TiSc2SrO6 [P-3m1] by LDA -> theoretical smallest direct gap 1.953 eV
3R-tungsten disulfide [R3m], +1.2% [11-20]/[1-100] shear strain by r²SCAN -> theoretical smallest direct gap 2.053 eV [expt.: unstrained WS2 (3R, R3m): smallest direct gap = 2.06 eV (77 K, A exciton transition energy, exciton binding not added)]
Sb2S2Se [R-3m], at 2 GPa by HSE06+D3 -> theoretical smallest direct gap 0.742 eV [expt.: Sb2S2Se (alloy, Pnma): band gap = 1.42 eV (film, optical transmission)]
HgZn3S3Se [P3m1] by HSE06 -> theoretical smallest direct gap 1.890 eV
ordered CdBeS1.5Se0.5 [Amm2], at 5 GPa by CAM-B3LYP -> theoretical smallest direct gap 5.451 eV
Li5LaF8 [I-4m2] by HSE06 -> theoretical smallest direct gap 9.631 eV
SrPbSn2O6 [Imm2] by LDA -> theoretical smallest direct gap 2.202 eV
ordered Ga0.5Al0.5As0.75Sb0.25 [Cmm2] by HSE06 -> theoretical smallest direct gap 1.147 eV
ordered GaP0.4As0.4Sb0.2 [Imm2] by r2SCAN0+SOC -> theoretical smallest direct gap 2.058 eV
nitrogen dioxide [Im-3], at 3 GPa by TASK -> theoretical smallest direct gap 3.473 eV
ordered NaScSe0.5Te1.5 [C2] by HSE06 -> theoretical smallest direct gap 2.916 eV
Lu2MgGeO6 [R3], -1.2% biaxial strain parallel to (0001) by r2SCAN+SOC -> theoretical smallest direct gap 5.070 eV
Al3Sb2As [Cm] by HSE06 -> theoretical smallest direct gap 1.235 eV, hole mass (harmonic mean over directions) 0.228 m_e
ScYRb2Se4 [P2/m] by GW (G₀W₀@PBEsol) -> theoretical smallest direct gap 3.033 eV
TiSiC2 [P-4m2], at 3 GPa by r2SCANh -> theoretical smallest direct gap 1.499 eV
ZnCa2O3 [Pnma] by r2SCAN50 -> theoretical smallest direct gap 7.971 eV